* orthorhombic Ag₃NaO₂ [Ibam]: r2SCAN mass per unit volume 6.61 g/cm3, ΔE vs. competing phases -25 meV per atom, atomisation energy per atom 3.13 eV/atom
* cubic Al₂Fe₂₁B₆ [Fm-3m], S at an interstitial site (Sᵢ): r2SCAN interstitial sulfur binding energy -1.17 eV, lattice volume expansion due to a single sulfur interstitial 11.4 Å³, ΔM_tot of the cell on adding one S atom 0.38 μB
* orthorhombic AgLa₃N [Pnma]: r2SCAN energy cost of the most favourable interchange of two atoms of different species 2.14 eV
* Ca2Rh3As3 [Immm], (001) surface: the study of adsorption in BEEF-vdW (on RPBE's structures) σ(E_ads) of CO from the BEEF-vdW ensemble 0.16 eV
* CdTiO3 [Pna21], (102) surface: r2SCAN+rVV10 E_surf 1.44 J/m²
* hexagonal RuZrSi [P-62m]: PBEsol mass per unit volume 7.83 g/cm3, ΔE vs. competing phases 7 meV per atom, density of states at the Fermi energy 0.44 per eV per atom
* PdHf14ZrO32 [P1]: HSE06 calculated band gap 3.27 eV
* monoclinic Sn₂Cu₂Ca(40-1) surface [C2/m]: r2SCAN E_surf 0.65 J/m²
* trigonal V₄Ti₂O₉ [P-3c1]: r2SCAN+U+rVV10 net magnetization 0.00 μB per atom
* cubic Zn₃Nb₃N [Fd-3m]: r2SCAN+rVV10 formation energy from the elements -0.64 eV/atom
* monoclinic Ni₂Mg₃La₄ [P2/m]: r2SCAN+rVV10 bulk modulus 39 GPa
* vysotskite (PdS): r2SCAN energy of adsorption of CO (r²SCAN meta-GGA) -1.276 eV
* hexagonal Ti₅AuN₄ [P6₃/mmc], neutral vacancy on the N sublattice (VN): r2SCAN change in net spin moment caused by a single vacancy 0.00 μB
* tetragonal BaTe₂ [I4/mcm]: r2SCAN+rVV10 G-modulus 18 GPa, modulus of elasticity in tension 46 GPa
* HfZr5C6 [C2/m]: revTPSS mass per unit volume 7.61 g/cm3, density of states at the Fermi energy 0.15 per eV per atom
* hexagonal ZnPdBa(11-24) surface [P6₃/mmc]: r2SCAN E_surf 0.65 J/m²
* tetragonal ZnMg₄O₅ [I4/m], ion: Mn2+, site: Mg: a hybrid's calculation of manganese's light (HSE06 ΔSCF on r2SCAN+U's structure, scaled to measurement) emission energy Eem of Mn²⁺ 1.652 eV
* PrPdSb2 [P4/nmm], (001) surface: r2SCAN workfunction 4.69 eV
* triclinic PdNi₇Si₈(11-2) surface [P-1], NM calculation: PBEsol E_surf 1.92 J/m²
* Zr2Zn3Al [R-3m]: r2SCAN mass per unit volume 6.68 g/cm3, ΔE vs. competing phases 1 meV per atom, atomisation energy per atom 3.68 eV/atom, density of states at the Fermi energy 0.43 per eV per atom
* Sc8ZrN6 [R-3], temperature: 1600: PET-MAD, by classical dynamics mean αL (300–1600 K) from uMLIP molecular dynamics 10.6 ×10⁻⁶ K⁻¹
* rhombohedral Ta₃Al₅La₂Sr₆O₂₄ [R-3m]: r2SCAN cell volume per atom 11.6 Å³ per atom
* rhombohedral GeCl [R-3m]: HSE06 calculated Eg (direct) 1.00 eV, calculated band gap in the presence of spin-orbit coupling 0.91 eV
* CuSbTe [Pnma], (201) surface: r2SCAN workfunction 4.52 eV
* orthorhombic MgB₇ [Imma]: HSE06 calculated Eg (direct) 2.47 eV
* monoclinic Zr₇As₄ [C2/m]: r2SCAN G-modulus 61 GPa, modulus of elasticity in tension 159 GPa
* cubic VCu₃Te₄ [P-43m]: HSE06 cell volume per atom 26.7 Å³ per atom
* Ba2InSbSe5 [Cmc21]: r2SCANh calculated Eg (direct) 2.15 eV, calculated band gap in the presence of spin-orbit coupling 1.60 eV, mass per unit volume 5.48 g/cm3, ΔE vs. competing phases 1 meV per atom; vs expt.: band gap 1.92 eV (powder); Ba2InSbSe5 (orthorhombic): density 5.65 g/cm³ (153 K, calculated from X-ray cell)
* orthorhombic Ir₂Hf₃Y [Pmc2₁]: r2SCAN bulk modulus 132 GPa
* rhombohedral V₇RhAg₈F₄₈ [R-3]: HSE06 calculated band gap 0.71 eV
* monoclinic CsAs₃O₈ [C2/c]: r2SCAN+rVV10 formation energy from the elements -1.51 eV/atom
* tetragonal MoHfN(001) surface [P4/nmm], slab: large: BEEF-vdW, on RPBE's structures H adsorption energy (BEEF-vdW) 0.436 eV